| formula | space group | case | functional | remark | result | measured |
|---|---|---|---|---|---|---|
| tetragonal Ti$_2$Rh(110) | I4/mmm, no. 139 | - | PBE | - | work function φ 4.15 eV | - |
| hexagonal Zr$_5$Ge$_3$ | P6$_3$/mcm, no. 193 | He at an interstitial site | r2SCAN | - | binding energy of an extra helium atom to the host lattice -2.02 eV; lattice volume expansion due to a single helium interstitial 4.7 Å3; ΔM$_{tot}$ of the cell on adding one He atom 0.00 μB | - |
| CuScO$_2$ with 10^19 magnesium dopant atoms per cubic centimetre, synthesized at 780 °C with the anion share set to 0.75 and the copper share to 1 | - | - | HSE06 defect energies in mass-action equilibrium | in holes, at the solubility limit | log₁₀ of the upper limit on doping in cm⁻³ 18.50 | - |
| trigonal Ni$_3$As$_2$Se$_2$(0001) | P-3m1, no. 164 | treated as non-magnetic | r2SCAN | - | work function φ 5.27 eV | - |
| orthorhombic ThPt(010) | Cmcm, no. 63 | - | PBE | - | work function φ 2.81 eV | - |
| rhombohedral AcTh$_3$N$_5$ | R3m, no. 160 | - | r2SCAN | - | average volume per atom 18.0 A^3/atom | - |
| Al2O3: the α-Al2O3(0001) surface with 2 F and 2 H added, structure 4f9a94 | - | - | PBEsol | - | energy relative to the starting structure -0.33 eV | - |
| tetragonal PrCoGe | P4/nmm, no. 129 | treated as non-magnetic | r2SCAN | - | average volume per atom 20.0 A^3/atom | PrCoGe (P4/nmm): volume = 19.67 Å³/atom (diffraction) |
| GaAl3P2Se2 | R3m | (11-20) surface | r²SCAN+rVV10 | - | ionisation potential (IP) with the slab's exchange-correlation functional 5.17 eV; E$_{vac}$ − E$_{CBM}$ with the slab's XC functional 3.73 eV | - |
| monoclinic RaPdTl(11-2) | C2/m, no. 12 | - | r2SCAN | - | surface energy σ 0.48 J/m^2 | - |
| Au(100)\|MgO\|NiO\|MgO at −2% strain | - | - | PBE | - | Φ 3.49 eV; E$_{ordering}$ 194 meV; in-plane stress of the film -6.58 N/m; separation work 0.476 J/m^2 | - |
| monoclinic K$_2$Cu$_{10}$S$_7$ | C2, no. 5 | - | r2SCAN | - | ΔH$_f$ -0.46 eV/atom | - |